First-principles data

CHGNet 0.3.0 (machine-learned potential) predicts that CsAg3Se2 in C2/m has a V/N of 27.5 A^3/atom. Experiment gives CsAg3Se2 (C2/m) a volume of 26.02 Å³/atom (diffraction).

DFT-r2SCAN gives LaSc2Al2 in P4/mbm a V/N of 23.0 A^3/atom.

r2SCAN+rVV10 predicts that ZrSnTe10 in Amm2 has a V/N of 34.9 A^3/atom.

r2SCAN+D3(BJ)-ATM gives MgAu4CuAl2 in R-3m a V/N of 15.7 A^3/atom.

SevenNet-l3i5 (machine-learned potential) predicts that NbWCo4 in F-43m has a V/N of 12.5 A^3/atom.

PET-OMat-S (machine-learned potential) predicts that TiCo in P4/mmm has a V/N of 13.3 A^3/atom.

DFT-PBEsol gives Fe9S8 in Fm-3m (remark: doubtful) a V/N of 13.4 A^3/atom.

PET-OMat-S (machine-learned potential) predicts that ordered PbSe0.5Te0.5 in Pmmn has a V/N of 32.7 A^3/atom.

DFT-r2SCAN gives Hf2TaNi in P4/mmm a V/N of 17.9 A^3/atom.

PET-OMat-S+D3(BJ) (machine-learned potential) gives ZrPdGe in Pnma a V/N of 16.8 A^3/atom.

PET-OMat-S+D3(BJ) (machine-learned potential) predicts that KBS2 in R-3c has a V/N of 24.1 A^3/atom. When KBS2 (R-3c) is measured, the volume is 24.41 Å³/atom (diffraction).

PET-OMat-S (machine-learned potential) gives Pt2Co3Ru3Al8 in I4/mmm a V/N of 13.1 A^3/atom.

DFT-PBEsol predicts that Ta2IrCo2 in P4/mbm has a V/N of 13.7 A^3/atom.

DFT-r2SCAN predicts that PtPdNi2Si2Ge2 in Pm has a V/N of 14.1 A^3/atom.

PET-OMat-S (machine-learned potential) gives Fe6Cr2MoMn3 in Immm a V/N of 11.7 A^3/atom.

GAM predicts that Y2Cu3Al2 in C2/m has a V/N of 18.5 A^3/atom.

DFT-r2SCAN gives BaAg5Zn2 in Immm a V/N of 21.1 A^3/atom.

PET-MAD-S 1.6 (machine-learned potential) gives Ti5MoCu2 in I4/mmm a V/N of 15.3 A^3/atom.

DFT-r2SCAN predicts that BaCaSi in Pnma has a V/N of 33.1 A^3/atom.

SevenNet-l3i5 (machine-learned potential) gives TlHgInBr6 in P312 a V/N of 36.7 A^3/atom.

DFT-PBEsol predicts that ordered ZrCuSi0.25Ge0.75As in I-42m has a V/N of 16.1 A^3/atom.

DFT-PBEsol predicts that Au2Cu3In in P-62m has a V/N of 15.0 A^3/atom.

DFT-r2SCAN predicts that Ta2Sn in I4/mmm has a V/N of 19.0 A^3/atom.

DFT-HSE06 predicts that ScTaO4 in Pmn21 has a V/N of 19.4 A^3/atom.

DFT-HSE06 gives Sc2ZrNiCu2Al2Ga in Amm2 a V/N of 16.3 A^3/atom.

optPBE-vdW gives ordered Hg0.2Zn0.8S0.2Te0.5Se0.3 in C2 a V/N of 27.4 A^3/atom.

DFT-PBEsol predicts that BaGdO2 in R-3m has a V/N of 16.8 A^3/atom.

r2SCAN+SOC gives ScAgZnAl in F-43m a V/N of 16.9 A^3/atom.

MACE-MPA-0 (machine-learned potential) gives Cs2InBiI6 in R3 (remark: doubtful) a V/N of 52.0 A^3/atom.

HSEsol predicts that Mo4Cr9 in R-3m has a V/N of 12.4 A^3/atom.

optPBE-vdW gives ordered Ba0.25Ca0.75MgBi2 in I4mm a V/N of 31.7 A^3/atom.

PET-OMAD-S (machine-learned potential) gives La4AsPSe2 in C2 a V/N of 27.8 A^3/atom.